Simulation summary

At the DFT (r2SCAN) level, Ru6Pt (space group C2/m) (remark: doubtful: it includes the strain energy of another functional's geometry) shows a heat of formation of 0.1 eV atom⁻¹.

At the DFT (PBEsol) level, Au substituting for Zn (site 1 of 2) in SrAg6Zn6 (space group C2/m) (1 in 12) shows a density of states N(E) averaged over approximately E_F ± 0.4 eV of 0.335 states/eV per atom.

At the GW (G0W0 from r2SCAN) level, a neutral sulfur vacancy defect (Vac_S) (site 2 of 3) in ordered MoS1.5Se0.5 (space group Pmc21, orthorhombic) (24-atom supercell) shows a computed largest eigenvalue gap in the neighborhood of the Fermi level of 0.670 eV and a computed E_LUMO − E_HOMO of 0.670 eV. Experimentally, MoS1.5Se0.5 (alloy, P63/mmc) has an optical gap of 1.79 eV (1 layer, photoluminescence).

According to optB86b-vdW, beta-Al2TiO5 (space group Cmcm) has a computed largest eigenvalue gap in the neighborhood of the Fermi level of 3.084 eV and a computed E_LUMO − E_HOMO of 3.084 eV.

At the vdW-DF-cx level, Co substituting for Pt in A15 Mo3Pt (space group Pm-3n) (1 in 8) (remark: doubtful: it includes the strain energy of another functional's geometry) shows a substitution energy of 0.8 eV.

According to DFT (r2SCAN), a (100) slab of TiMn2Ga3 (thickness ≈ 8 Å, indexed as {110} in the underlying tetragonal cell) (remark: doubtful) has an E_vac − E_F of 4.3 eV.

At the DFT (r2SCAN) level, a neutral arsenic interstitial (As_i) in ordered In0.4Ga0.6As0.8Sb0.2 (space group I-4m2, tetragonal) (30-atom supercell, referenced to the pure elements) (remark: doubtful) shows an energy of formation of 2.5 eV.

According to rMS-RPBEl, a neutral indium vacancy defect (Vac_In) (site 2 of 2) in ordered Sc0.625In0.375N (space group P2/m, monoclinic) (32-atom supercell, referenced to the pure elements) (remark: doubtful: it includes the strain energy of another functional's geometry) has an energy of formation of 4.6 eV.

At the r2SCAN+rVV10 level, Ta4Mn (space group I4/m, tetragonal) shows a density of states N(E) averaged over approximately E_F ± 0.2 eV of 0.778 states/eV per atom.

According to hybrid DFT (HSE06), the (1 0 0) facet of calcium peroxide (space group Pna21, orthorhombic) (7.0 Å thick layer) has a surface energy γ of 1.1 J/m2.

According to HISS, neutral yttrium on the platinum site (Y_Pt) in YRhPt2 (space group P4/mmm, tetragonal) (32-atom supercell) has a density of states N(E) averaged over approximately E_F ± 0.4 eV of 0.532 states/eV per atom.

According to DFT (r2SCAN), indium incorporated on the gold sublattice (In_Au) (12-fold site) in Sr2Pd5Au5 (space group Pmmm, orthorhombic) (1 out of 10) has a lattice parameter a of 4.441 Å, a unit cell dimension b of 5.593 Å, a c lattice constant of 9.730 Å, a mean dopant–neighbour distance over the 12 closest atoms of 3.019 Å and a ΔV_atom/V_atom of 1.028 %.